ordered In₀.₅Ga₀.₅ScO₃ (space group Cm) by DFT-PBE -> formation enthalpy -2.56 eV per atom
In2GaAlP4 (space group Cm), neutral P-on-Ga antisite (site 1 of 2), 32-atom cell, from the pure elements by MACE-MPA-0 (machine-learned potential) -> energy of formation 2.04 eV
Cu2Al3 (space group R-3m), (10-11) surface, 7.3 Å film by DFT-PBE -> γ_surf 1.03 J m⁻²
wurtzite gallium phosphide (101̄0) surface, film 10.0 angstroms in thickness by PBE+D3 -> calculated Eg (direct) 1.543 eV [experiment: GaP (P63mc): band gap 2.19 eV (nanostructure, film, 10 K, photoluminescence excitation)]
ordered SnSi₁.₅Ge₁.₅C (space group R3m) by SevenNet-l3i5 (machine-learned potential) (remark: doubtful: it relaxed to a cell whose proportions differ from the given one's by over 8%) -> frequency of the lowest Γ-point optical mode (negative values denote imaginary frequencies) 32.65 cm^-1
Al₂GaB₃N₃P₃ (101̄0) surface (space group P31m), film 9.6 angstroms in thickness by PBE0@PBE -> calculated band-gap energy 3.05 eV
Si₂CGe (space group Pmn2₁) by PET-OMat-S (machine-learned potential) -> formation enthalpy 0.16 eV per atom
PaCl₅ (protactinium pentachloride) (space group C2/c) by rVV10 -> unit cell dimension a 7.782 Å, unit cell dimension b 11.27 Å, c-axis lattice parameter 8.488 Å, interaxial angle β in the conventional cell 107.1 deg [experiment: a = 7.97, b = 11.35, c = 8.36 Å (X-ray diffraction, on the paper's own axes)]